## xenotime TbPO4
r²SCAN+D4 results
volume: 12.0 Å^3/atom
lab value: volume = 12.18 Å³/atom (diffraction)

## NaAlGe (P4/nmm)
HSEsol results
calculated band gap: 0.00 eV